{"formula": "SnPb4Se5", "sg": "R-3m", "xc": "HSE", "formation enthalpy [eV atom⁻¹]": -0.6}
{"formula": "trigonal ordered Ba0.5Sr0.5SeO4", "sg": "P-3m1", "xc": "HSE", "formation enthalpy [eV atom⁻¹]": -1.7}
{"formula": "cubic La3TiO", "sg": "Pm-3m", "xc": "GGA-PBEsol", "formation enthalpy [eV atom⁻¹]": -1.0}
{"formula": "tetragonal CaCoNiSi2", "sg": "I-4", "xc": "r²SCAN", "formation enthalpy [eV atom⁻¹]": -0.6}
{"formula": "Bi2SeTe2", "sg": "R3m", "xc": "r²SCAN+rVV10", "formation enthalpy [eV atom⁻¹]": -0.3, "experiment": "Bi2SeTe2 (R-3m): formation enthalpy = -112 kJ/mol"}
{"formula": "Be2Si2NAs3", "sg": "C2", "xc": "HSE", "formation enthalpy [eV atom⁻¹]": -0.4}
{"formula": "tetragonal Pb2HfSnO6", "sg": "P4/mmm", "xc": "HSE", "remark": "doubtful: it includes the strain energy of another functional's geometry", "formation enthalpy [eV atom⁻¹]": -2.0}
{"formula": "W2S2TeSe", "sg": "Imm2", "xc": "r²SCAN-L", "remark": "doubtful: it includes the strain energy of another functional's geometry", "formation enthalpy [eV atom⁻¹]": -0.5}
{"formula": "monoclinic ZnVPO6", "sg": "Cm", "xc": "MS2", "remark": "doubtful: it includes the strain energy of another functional's geometry", "formation enthalpy [eV atom⁻¹]": -1.9}
{"formula": "Ca3SeO6", "sg": "R-3", "xc": "AM05", "remark": "doubtful: it includes the strain energy of another functional's geometry", "formation enthalpy [eV atom⁻¹]": -2.2}
{"formula": "GaFe", "sg": "Pm-3m", "xc": "RPA@PBEsol", "remark": "doubtful: it includes the strain energy of another functional's geometry", "formation enthalpy [eV atom⁻¹]": -0.1}
{"formula": "Cu2GeSeS2", "sg": "Cc", "xc": "PET-OMAD-S (machine-learned potential)", "formation enthalpy [eV atom⁻¹]": -0.3}
{"formula": "trigonal SbGa3P4", "sg": "P3m1", "xc": "r²SCAN", "formation enthalpy [eV atom⁻¹]": -0.2}
{"formula": "monoclinic Hf4Zr4CN", "sg": "C2/m", "xc": "r²SCAN", "formation enthalpy [eV atom⁻¹]": -0.6}
{"formula": "monoclinic Co3Ni2Cu2", "sg": "C2/m", "xc": "r²SCAN", "formation enthalpy [eV atom⁻¹]": 0.1}
{"formula": "TaWS5", "sg": "C2/c", "xc": "GAM", "formation enthalpy [eV atom⁻¹]": 0.1}
{"formula": "tetragonal Pb3Cd2S5", "sg": "I4/mmm", "xc": "r²SCAN", "formation enthalpy [eV atom⁻¹]": -0.7}
{"formula": "orthorhombic FePtCo14", "sg": "Amm2", "xc": "GGA-PBEsol", "formation enthalpy [eV atom⁻¹]": 0.0}
{"formula": "tetragonal ordered Cd0.5Hg0.5MnS2", "sg": "I-42m", "xc": "r²SCAN", "formation enthalpy [eV atom⁻¹]": -0.8}
{"formula": "tetragonal Ni3In", "sg": "I4/mmm", "xc": "PET-OMat-S (machine-learned potential)", "formation enthalpy [eV atom⁻¹]": 0.0, "experiment": "Ni3In (P63/mmc): formation enthalpy = -47.1 kJ/mol (at 298 K)"}
{"formula": "orthorhombic CaMn2NP", "sg": "Cmcm", "xc": "r²SCAN-L", "remark": "doubtful: it includes the strain energy of another functional's geometry", "formation enthalpy [eV atom⁻¹]": -0.9}
{"formula": "KGaTe2", "sg": "I-42d", "xc": "PET-MAD-S 1.6 (machine-learned potential)", "formation enthalpy [eV atom⁻¹]": -0.8}
{"formula": "rhombohedral V2CrMn3", "sg": "R-3m", "xc": "r²SCAN", "formation enthalpy [eV atom⁻¹]": 0.2}
{"formula": "rhombohedral TaNb2W4Cr", "sg": "R-3m", "xc": "GGA-PBEsol", "formation enthalpy [eV atom⁻¹]": 0.0}